C4H6N6O (Cc): calculated and measured properties

Volume
- calculated, r²SCAN+rVV10: 9.08 Å³/atom
- expt.: 9.79 Å³/atom (296 K, diffraction)